DFT results

crystal	space group	case	theory	remark	result	experimental value
tetragonal Si₄TiW₅	P4/mmm	-	HSEsol	-	density of states within about 0.2 eV of the Fermi energy 0.560 states/eV per atom	-
tetragonal Au₂Ge₂La	I4/mmm	-	DFT (PBEsol)	-	a 4.412 Å; unit cell dimension c 10.47 Å; crystal density 11.05 g/cm3; nearest-neighbor distance averaged over all atoms 2.697 Å	a = 4.422, c = 10.45 Å (ThCr2Si2-type tetragonal, 300 K, powder XRD)
BaAgSn	P-6m2	-	SevenNet-0 (machine-learned potential)	doubtful: it relaxed to a cell whose proportions differ from the given one's by over 8%; without LO-TO splitting	highest optical phonon frequency at Γ 124 cm⁻¹	-
monoclinic BrSSb₂ScSe₃	Cm	-	DFT (r2SCAN)	-	average distance from S to its 3 nearest neighbors 2.574 Å; average distance from Se to its 3 nearest neighbors 2.705 Å	-
Sc2Co3Ga	R-3m	at 5 GPa	optPBE-vdW	-	mean atomic volume 13.8 Å³ per atom	-
monoclinic yttrium pyrogermanate	C2/m	-	DFT (r2SCAN)	-	orientationally averaged electronic relative permittivity εr,∞ 3.272; directionally averaged long-wavelength refractive index 1.809	Y2Ge2O7 (P41212): refractive index = 1.84
monoclinic AlH₂N	Cm	-	r2SCAN+D4	-	calculated bandgap energy 4.91 eV	-
B2 AuZn	Pm3̄m	-	DFT (r2SCAN)	-	mean atomic volume 15.6 Å³ per atom	volume = 16.23 Å³/atom (diffraction)
InSnSb	F-43m	-	SOGGA	-	mean atomic volume 30.5 Å³ per atom	-
rhombohedral Au₃Sr	R3̄m	-	PET-OMat-S (machine-learned potential)	-	B0 56 GPa	-
PdO2	P63mc	-	r2SCAN+D3(BJ)	-	a 3.056 Å; unit cell dimension c 8.412 Å; crystal density 6.756 g/cm3; nearest-neighbor distance averaged over all atoms 2.012 Å; shortest Pd–neighbor distance in the first coordination shell 2.012 Å; d_max from Pd to its first coordination shell 2.012 Å	PdO2 (rutile, P42/mnm): density = 7.44 g/cm³ (powder, pycnometric)
orthorhombic GeSi₃	Pmmn	-1.5% biaxial strain in the (001) plane	DFT (r2SCAN)	-	mean atomic volume 20.3 Å³ per atom	-
SnSe2	I-42d	-	DFT (r2SCAN)	-	orientationally averaged electronic relative permittivity εr,∞ 6.268; directionally averaged long-wavelength refractive index 2.503	SnSe2 (P-3m1): electronic permittivity = 9.4 (along c), refractive index = 3.26 (at 589 nm, middle principal value)
monoclinic Ba₂LaO₆Sb	C2/m	-	DFT (PBEsol)	without LO-TO splitting	highest optical phonon frequency at Γ 699 cm⁻¹	-
W2OF8	C2/m	+2.4% biaxial strain in the (001) plane	rVV10	-	lowest Γ-point phonon frequency excluding acoustic modes (imaginary reported as negative) 26.98 cm⁻¹	-
monoclinic Cr₃Rb₃STe₅	Cm	-	hybrid DFT (HSE06)	-	largest normal-mode wavenumber at the simulation cell's Brillouin-zone center 261.1 cm⁻¹; largest local spin magnetic moment μ_spin 3.327 μB; enthalpy of mixing ΔH_mix from the R3m end members RbCrS₂ and RbCrTe₂ 31.73 meV/atom	-
rhombohedral AuBa₂Sb	R3̄m	-	DFT (r2SCAN)	-	mean atomic volume 35.3 Å³ per atom	-
cubic Cd₃Te₄Zn	P4̄3m	-	DFT-LDA	-	calculated bandgap energy 0.51 eV	-
rhombohedral CdSe₄Zn₃	R3m	-	BLYP	-	mean atomic volume 26.1 Å³ per atom	-
SrZrSO6	P312	+3.6% shear strain between [11-20] and [0001]	DD-r2SCANH	-	calculated lowest direct bandgap 5.450 eV	-
monoclinic HfO₈PbSr₄	P2/m	+4.5% shear strain between [001] and [010]	DFT (PBEsol)	without LO-TO splitting	highest optical phonon frequency at Γ 618 cm⁻¹	-
KNaTl2I4	P2/m	-	DFT (r2SCAN)	-	calculated lowest direct bandgap 3.263 eV	-
GeSn9	R3m	+3% biaxial strain in the (0001) plane, other dimensions held	mBEEF	-	density of states within about 0.2 eV of the Fermi energy 0.081 states/eV per atom	-
tetragonal BiOI	P4/nmm	-	r2SCAN+D3(BJ)	-	lowest Γ-point phonon frequency excluding acoustic modes (imaginary reported as negative) 45.38 cm⁻¹	-